{"formula": "(101)-oriented tetragonal Ba2Rh surface", "sg": "#136", "case": "7.7 Å film", "xc": "r2SCAN+SOC", "average DOS within approximately ±0.2 eV of the Fermi level [states/eV per atom]": 0.904}
{"formula": "orthorhombic AgTaS3", "sg": "#63", "xc": "r2SCAN", "a [Å]": 3.387, "b-axis lattice constant [Å]": 14.14, "cell length c [Å]": 7.782, "lab value": "a = 3.376, b = 14.061, c = 7.749 Å (diffraction, on the paper's own axes)"}
{"formula": "tetragonal Hf8Ru2CoRh", "sg": "#139", "xc": "r2SCAN", "density [g/cc]": 13.57, "mean NN distance [Å]": 2.793, "a [Å]": 4.569, "cell length c [Å]": 21.00, "average bond length from Rh to its 8 closest atoms [Å]": 2.794, "average bond length from Co to its 8 closest atoms [Å]": 2.794}
{"formula": "(11-20)-oriented rhombohedral CoAuSn4 surface", "sg": "#166", "case": "13.4 Å film", "xc": "HSEsol", "computed band gap [eV]": 0.00}
{"formula": "tetragonal Y2HfN3", "sg": "#139", "case": "neutral nitrogen vacancy (VN) (next to 4 Hf and 2 Y), 30-atom cell, from the pure elements", "xc": "PBEsol", "defect formation energy [eV]": 3.63}
{"formula": "Rb2ZrCl2I4", "sg": "C2/m", "case": "(001) surface, 19.2 Å film", "xc": "r2SCAN", "mean NN distance [Å]": 2.890, "distance between the top and bottom atomic planes of the slab [Å]": 16.61, "minimum distance between any two atoms [Å]": 2.420}
{"formula": "NiGaO3", "case": "slab cut parallel to the (001) plane, about 9 Å thick ({0001} on the underlying hexagonal axes), with Al for the outermost Ga", "xc": "SCAN+rVV10", "maximum atom-resolved spin moment [μB]": 1.574}
{"formula": "(110)-oriented tetragonal LaTa2Ru3 surface", "sg": "#123", "case": "6.6 Å film", "xc": "HSEsol+SOC", "average DOS within approximately ±0.2 eV of the Fermi level [states/eV per atom]": 0.797}
{"formula": "orthorhombic Ca3NbN3", "sg": "#63", "case": "carbon substitutional on nitrogen (CN) (6-fold site), 1 in 12", "xc": "HSE06", "remark": "doubtful", "net spin magnetisation per cell [μB]": 0.001, "maximum atom-resolved spin moment [μB]": 0.245}
{"formula": "Ag2CuPTe4", "sg": "I-4", "case": "Au substituting for Ag (site 2 of 2), 1 in 8", "xc": "r2SCAN+D3(BJ)", "ΔE_sub [eV]": 0.24}
{"formula": "Li2SnS3", "sg": "Cmc21", "xc": "PBEsol", "E_f [eV atom⁻¹]": -0.91}
{"formula": "trigonal La2SnI2", "sg": "#164", "case": "ultrathin sheet, 3 layers", "xc": "rVV10", "computed band gap [eV]": 0.18}
{"formula": "tetragonal HfTiZn2", "sg": "#123", "case": "neutral titanium-on-hafnium antisite (TiHf), 32-atom cell", "xc": "r2SCAN", "mean radial shift ⟨Δr⟩ of the defect's first neighbours (negative if inward) [Å]": -0.029, "largest displacement of a host atom [Å]": 0.039}
{"formula": "monoclinic TaSnPtS6", "sg": "#8", "xc": "HSEsol", "computed band gap [eV]": 0.00}
{"formula": "(101)-oriented tetragonal Nb2MoGa2 surface", "sg": "#127", "case": "7.8 Å film", "xc": "HSE06", "electron work function [eV]": 3.99}
{"formula": "rhombohedral Bi2SSe2", "sg": "#160", "xc": "r2SCAN+D3(BJ)", "V/N [Å3/atom]": 28.0}
{"formula": "tetragonal Ba2LaRuS5O", "sg": "#107", "xc": "HSE06", "remark": "not the ground state; doubtful", "computed band gap [eV]": 0.23}
{"formula": "orthorhombic Sr2ZnS3", "sg": "#62", "case": "phosphorus substitutional on sulfur (PS) (site 2 of 3), 1 in 24", "xc": "HSE06", "computed width of the largest electronic gap close to E_F [eV]": 1.468, "computed HOMO-LUMO gap [eV]": 1.186, "net spin magnetisation per cell [μB]": 1, "maximum atom-resolved spin moment [μB]": 0.423}
{"formula": "HfTiVSe6", "case": "neutral selenium vacancy (Vac(Se)) (next to 1 Hf and 2 Ti) in a sheet, 27-atom cell", "xc": "HSE06", "spin polarisation in the vicinity of the Fermi level [%]": 54.07, "net spin magnetisation per cell [μB]": 5.002, "maximum atom-resolved spin moment [μB]": 1.924}
{"formula": "VIr5", "sg": "Cmmm", "xc": "HSE12+SOC", "computed band gap [eV]": 0.00}
{"formula": "CaCoCuGe2", "sg": "I-4m2", "case": "neutral Ge-on-Co antisite, 25-atom cell, from the pure elements", "xc": "PET-OMat-S (machine-learned potential)", "defect formation energy [eV]": 0.27}
{"formula": "(001)-oriented monoclinic Y4CuIn surface", "sg": "#11", "case": "8.4 Å film", "xc": "PBEsol", "average DOS within approximately ±0.2 eV of the Fermi level [states/eV per atom]": 1.127}
{"formula": "hexagonal BaMg6Ag4", "sg": "#187", "xc": "HSE06", "remark": "doubtful: it includes the strain energy of another functional's geometry", "E_f [eV atom⁻¹]": -0.18}
{"formula": "orthorhombic MnSbS2Cl", "sg": "#62", "case": "tellurium substitutional on sulfur (TeS) (5-fold site), 1 in 16", "xc": "r2SCAN", "remark": "not the ground state", "computed width of the largest electronic gap close to E_F [eV]": 1.264, "computed HOMO-LUMO gap [eV]": 1.264}